Simulation summary

| compound | space group | system | theory | remark | result | measured |
|---|---|---|---|---|---|---|
| ordered AlP0.75As0.25 | Pm | biaxially strained by +0.75% in the (100) plane | DFT-PBEsol | doubtful | hole mass (harmonic mean over directions) 0.326 m_e | - |
| Sc5Nb intermetallic | Pmm2 | - | DFT-PBEsol | - | density of states within about 0.2 eV of the Fermi level 1.431 states/eV per atom | - |
| L21 TiMnCo2 | - | - | LDA (VWN) | - | magnetic moment 1.23 μB per atom | - |
| marcasite-type FeSe2 | Pnnm | +2% biaxial strain in the (010) plane | WC | - | volume 16.9 Å³ per atom | unstrained FeSe2 (Pnnm): volume = 16.58 Å³/atom (diffraction) |
| ordered Sc0.5In0.5N | Pmn2_1 | under uniaxial strain of +2.4% in the [001] direction | MACE-MPA-0 (machine-learned potential) | - | volume 15.5 Å³ per atom | - |
| titanium bismuth iron oxide (TiBiFe2O6) | R3 | - | MACE-MPA-0 (machine-learned potential) | not the ground state | lowest optical phonon at the zone centre (negative if imaginary) 103.5 cm⁻¹ | - |
| 1T-TiSe2 | - | (0001) biaxial strain, ε_∥ = +2%, ε_⊥ = 0 | DFT (LDA) | doubtful: the average over energy may be far from the value at the Fermi level itself, and can even change the other way | density of states within about 0.2 eV of the Fermi level 0.343 states/eV per atom | - |
| ordered Zr0.5Ti0.5N | Pmmn | - | RPBE | - | density of states within about 0.2 eV of the Fermi level 0.396 states/eV per atom | - |